{"compound": "InGaAlP3", "space_group": "Cmc21", "system": "(110) surface, 3.9 Å film", "method": "HISS", "calculated smallest direct gap [eV]": 3.440}
{"compound": "CaZrO3", "space_group": "R3c", "system": "(11-20) surface, 8.4 Å film", "method": "HSE06", "calculated smallest direct gap [eV]": 5.129}
{"compound": "CaPb2Te3", "system": "(010) film, about 10 Å thick", "method": "LDA", "calculated smallest direct gap [eV]": 1.255}
{"compound": "Tl2O2ClBr", "space_group": "Pmm2", "system": "sheet, 3 layers", "method": "PBEsol+D3", "calculated smallest direct gap [eV]": 0.589}
{"compound": "Sr5N2S2(010) slab", "space_group": "C2/m", "system": "4.9 Å film", "method": "HSE06", "calculated smallest direct gap [eV]": 1.797}
{"compound": "sodium gallate", "system": "(010) thin film, about 7 Å thick", "method": "HSE06", "calculated smallest direct gap [eV]": 4.048}
{"compound": "In2AlAs3", "space_group": "C2221", "system": "(110) surface, 11.3 Å film", "method": "WC", "calculated smallest direct gap [eV]": 0.946}
{"compound": "Ga2O3", "space_group": "Pbcn", "system": "(010) surface, 5.0 Å film", "method": "PBEsol", "calculated smallest direct gap [eV]": 1.266, "lab value": "bulk Ga2O3 (β, C2/m): smallest direct gap = 4.9 eV (ARPES)"}
{"compound": "Li2RaGeSe4(100) slab", "space_group": "I-42m", "system": "10.5 Å film", "method": "HSE06", "calculated smallest direct gap [eV]": 2.695}
{"compound": "Tl2TiO3(100) slab", "space_group": "Pnma", "system": "6.3 Å film", "method": "N12-SX", "remark": "doubtful: the cells may differ in a second way, such as a distortion that only some of them made, so their differences needn't come from the stated change", "calculated smallest direct gap [eV]": 4.136}
{"compound": "ordered Bi2S1.5Se1.5(110) slab", "space_group": "Pmc21", "system": "7.8 Å film", "method": "HSE06", "calculated smallest direct gap [eV]": 1.767}
{"compound": "MgCuP", "space_group": "P-62m", "system": "(10-10) surface, 10.9 Å film", "method": "HSE06", "remark": "doubtful", "calculated smallest direct gap [eV]": 0.325}
{"compound": "Ca2LaTaO6(010) slab", "space_group": "C2/m", "system": "8.8 Å film", "method": "PBEsol", "remark": "doubtful: the cells may differ in a second way, such as a distortion that only some of them made, so their differences needn't come from the stated change", "calculated smallest direct gap [eV]": 2.495}
{"compound": "lanthanum iodide", "space_group": "Cmcm", "method": "LDA", "calculated smallest direct gap [eV]": 1.954}
{"compound": "CaZnO2", "space_group": "Pnma", "method": "LDA", "calculated smallest direct gap [eV]": 2.144}
{"compound": "CuPtBiS3", "space_group": "P212121", "system": "(001) surface, 6.2 Å film", "method": "HSE06", "calculated smallest direct gap [eV]": 1.790}
{"compound": "MgNiO3(001) slab", "space_group": "Pnma", "system": "4.9 Å film", "method": "r2SCAN", "calculated smallest direct gap [eV]": 0.585}
{"compound": "indium antimonide(001) slab", "space_group": "P42/mnm", "system": "11.6 Å film", "method": "HSE06", "calculated smallest direct gap [eV]": 0.769, "lab value": "bulk InSb (sphalerite, F-43m): band gap = 0.18 eV (at Γ)"}
{"compound": "CuP2BiSe6", "space_group": "R-3", "method": "rev-vdW-DF2", "calculated smallest direct gap [eV]": 1.058, "lab value": "CuP2BiSe6 (P-31c): band gap = 1.2 eV (powder, 295 K, diffuse reflectance)"}
{"compound": "BaIn2Te4", "space_group": "I422", "system": "(100) surface, 12.7 Å film", "method": "HSE06", "calculated smallest direct gap [eV]": 2.047}
{"compound": "copper germanium sulfide(010) slab", "space_group": "Fdd2", "system": "5.6 Å film", "method": "HSE06", "calculated smallest direct gap [eV]": 1.342, "lab value": "bulk Cu2GeS3 (Cc): band gap = 1.59 eV (exciton photoluminescence)"}
{"compound": "HfSnGe2O8", "space_group": "Imm2", "method": "r²SCAN+D3(BJ)", "calculated smallest direct gap [eV]": 2.417}
{"compound": "PbCdBr2I2", "space_group": "C2/m", "system": "2D form, 4 layers", "method": "LDA", "calculated smallest direct gap [eV]": 2.390}
{"compound": "TlCl2Br", "space_group": "Cm", "method": "r²SCAN+D3(BJ)", "calculated smallest direct gap [eV]": 2.193}
{"compound": "Cd3S2Se(10-10) slab", "space_group": "P63mc", "system": "7.3 Å film", "method": "HLE16", "calculated smallest direct gap [eV]": 2.466}
{"compound": "SnTeS4", "space_group": "C2/m", "system": "sheet, 2 layers", "method": "SG4", "calculated smallest direct gap [eV]": 1.068}
{"compound": "ordered MgS0.5Te0.5(110) slab", "space_group": "I-42d", "system": "8.6 Å film", "method": "HSE06", "calculated smallest direct gap [eV]": 3.523}
{"compound": "ZnO", "space_group": "R3m", "system": "(11-20) surface, 4.8 Å film", "method": "HSE06", "calculated smallest direct gap [eV]": 3.115, "lab value": "bulk ZnO (P63mc): band gap = 3.3 eV (298 K)"}
{"compound": "K2NaTiOF5(100) slab", "space_group": "I4mm", "system": "5.9 Å film", "method": "r2SCAN", "calculated smallest direct gap [eV]": 4.864}
{"compound": "Cu2SiS3", "space_group": "Imm2", "method": "HISS", "calculated smallest direct gap [eV]": 1.683, "lab value": "Cu2SiS3 (Cc): band gap = 2.56 eV (powder)"}
{"compound": "ordered Mg0.4Zn0.6S(100) slab", "space_group": "Imm2", "system": "7.7 Å film", "method": "HISS", "calculated smallest direct gap [eV]": 4.433}
{"compound": "SrSn2Te3", "space_group": "P-3m1", "method": "revTPSS", "calculated smallest direct gap [eV]": 0.730}